[r²SCAN+U] rhombohedral MnSn(BO3)2 (#148): maximum local magnetic moment = 4.33 Bohr magnetons, volume magnetization μ_0M = 0.00 T, energy advantage of parallel spin alignment over the best alternative arrangement = -1 meV per magnetic atom; vs lab value: saturation moment per atom 0.502 μB (powder, in a saturating field, 1.8 K, saturation magnetization in fields up to 14 T)
[r²SCAN] tetragonal La2MnFeSi2 (#115) (remark: the magnetic order is undecided): maximum local magnetic moment = 3.48 Bohr magnetons, volume magnetization μ_0M = 0.10 T, magnitude of the spin polarisation of the Fermi-level density of states = 34 %
[GGA-PBE] Th2Zn17-type Y2Co17: maximum local magnetic moment = 1.73 Bohr magnetons, volume magnetization μ_0M = 1.24 T, magnitude of the spin polarisation of the Fermi-level density of states = 71 %, energy advantage of parallel spin alignment over the best alternative arrangement = 219 meV per magnetic atom; vs lab value: saturation magnetisation 1.26 T (Th2Zn17 type)
[GGA-PBE] cubic GdS (#225): maximum local magnetic moment = 6.84 Bohr magnetons, volume magnetization μ_0M = 0.00 T, magnitude of the spin polarisation of the Fermi-level density of states = 0.0 %, energy advantage of parallel spin alignment over the best alternative arrangement = -35 meV per magnetic atom
[r²SCAN+U] tetragonal Sr2CoSi2O7 (#136): maximum local magnetic moment = 2.51 Bohr magnetons, volume magnetization μ_0M = 0.00 T, energy advantage of parallel spin alignment over the best alternative arrangement = -4 meV per magnetic atom; vs lab value: Sr2CoSi2O7 (P-421m): ordered moment 2.94 μB (single crystal, for Co, 2.3 K, single-crystal neutron diffraction), saturation moment per atom 0.2917 μB (single crystal, in a saturating field, 2 K, high-field magnetization up to 32 T)
[GGA-PBE] hexagonal MnCoAs (#189): maximum local magnetic moment = 3.01 Bohr magnetons, volume magnetization μ_0M = 0.95 T, magnitude of the spin polarisation of the Fermi-level density of states = 59 %, energy advantage of parallel spin alignment over the best alternative arrangement = 62 meV per magnetic atom
[r²SCAN+D3] MgVO4H2 (P2/c): maximum local magnetic moment = 0.80 Bohr magnetons, volume magnetization μ_0M = 0.19 T, energy advantage of parallel spin alignment over the best alternative arrangement = 4.3 meV per magnetic atom
[r²SCAN] monoclinic CsAgF5 (#4): maximum local magnetic moment = 0.37 Bohr magnetons, volume magnetization μ_0M = 0.00 T